Calculated properties

crystal  symmetry  functional  atomic volume [Å³ per atom]  expt.
monoclinic Ba₄Sb₂O₉  P2₁/c, #14  DFT-r2SCAN  16  -
orthorhombic MnAlGe₂  Cmcm, #63  DFT-r2SCAN  15  -
monoclinic Zn₃MnVN₄  C2, #5  DFT-r2SCAN  12  -
Co5Zn4  I4/mmm  DFT-r2SCAN  12  -
monoclinic CaB₂O₄  P2₁, #4  DFT-r2SCAN  9  CaB2O4 (Pccn): volume = 10.35 Å³/atom (diffraction)
orthorhombic MnPdPt  Pmm2, #25  DFT-r2SCAN  15  -
monoclinic Ni₅B₃  C2/c, #15  DFT-r2SCAN  8  -
hexagonal Zr₃Co₃Ge₂P  P6̄2m, #189  DFT-r2SCAN  15  -
rhombohedral Gd₂UHfO₈  R3̄m, #166  DFT-r2SCAN  13  -
tetragonal Gd₂Ni₂O₅  P4/mmm, #123  r2SCAN+U  12  -
rhombohedral Tl₂Hg₂Te₃  R3̄m, #166  DFT-r2SCAN  35  -
monoclinic LaAgSb₂O₅  Pc, #7  r2SCAN+rVV10  16  -
IrAsS3  Pnma  r2SCAN+rVV10  19  -
hexagonal YIn₂N₃  P6₃mc, #186  DFT-r2SCAN  15  -
monoclinic Ge₂NbO₆  P2₁/c, #14  DFT-r2SCAN  10  -
tetragonal Y₂Si₅  P4/mmm, #123  DFT-r2SCAN  20  -